Calculated properties

ThPd2Si2, (100) film, about 10 Å thick, with Mn for the outermost Pd
functional: DFT (PBEsol)
magnetic moment per atom: 0.47 μ_B/atom

thenardite (Na2SO4) in Fddd, (001) surface, 9.4 Å film
functional: MACE-MPA-0 (machine-learned potential)
surface energy σ: 0.34 J/m^2

NaLaO<sub>2</sub>(11-20) in R-3m, 5.4 Å thin film
functional: PBE+D3(BJ)
ionisation energy: 3.32 eV

δ-HfN(0 0 1), 20.4 Å thin film
functional: RPBE
electronic density of states near the Fermi level (within about 0.2 eV): 0.329 states/eV per atom

TiCrP in P-62m
functional: DFT (PBEsol)
electronic density of states near the Fermi level (within about 0.2 eV): 0.527 states/eV per atom

SrCaPBr(1 1 0) in P4/mmm, 9.2 Å thin film
functional: SevenNet-l3i5 (machine-learned potential)
surface energy σ: 0.29 J/m^2

CrPtTe<sub>2</sub>(10-10) in P-3m1, 10.9 Å thin film
functional: DFT (PBE)
remark: doubtful: the cells may differ in a second way, such as a distortion that only some of them made, so their differences needn't come from the stated change
electronic density of states near the Fermi level (within about 0.2 eV): 0.451 states/eV per atom
spin polarisation in the vicinity of the Fermi level: 22.82 %
largest atomic spin magnetic moment: 3.275 μB

CrMnB<sub>8</sub> in C2/m
functional: DFT (PBE)
remark: without LO-TO splitting
highest optical phonon frequency at Γ: 947 cm^-1

ordered Sn<sub>0.25</sub>Si<sub>0.75</sub> in Cm
functional: DFT-LDA
atomic volume: 22.6 Å3/atom

ordered Hg<sub>0.5</sub>Cd<sub>0.5</sub>Se, film, in (11-20) orientation,, thickness ≈ 9 Å, S substituted for the outermost Se
functional: DFT (PBE)
average nearest-neighbour interatomic distance: 2.540 angstrom
geometric thickness (center to center of the outermost atoms): 6.520 angstrom

zinc-blende CdTe
functional: PBE0@PBE
calculated bandgap energy: 2.19 eV
expt.: band gap = 1.44 eV (cubic, direct)

W2SSe3 in C2/m, Cl substituting for Se (site 2 of 3), 16.7% Cl
functional: DFT-LDA
calculated width of the largest electronic gap close to E<sub>F</sub>: 0.295 eV
calculated energy gap between occupied and unoccupied states: 0.000 eV

h-MgO in P6<sub>3</sub>/mmc
functional: rigid-ion Morse (force field)
atomic volume: 11.3 Å3/atom
expt.: MgO (Fm-3m): volume = 9.35 Å³/atom (300 K, diffraction)

InGaP2 in P3m1, neutral P vacancy (site 1 of 6), 36-atom cell
functional: PBE+D4
remark: doubtful
total magnetic moment per cell: 0.431 μB
largest atomic spin magnetic moment: 0.101 μB

GaSBr in Pmmn, neutral Br vacancy, 24-atom cell, from the pure elements
functional: PBE+D3(BJ)
formation enthalpy: 2.37 eV

In<sub>3</sub>PAsSb(0 1 0) in Cm, 8.9 Å thin film
functional: r2SCAN meta-GGA
ionisation energy: 5.11 eV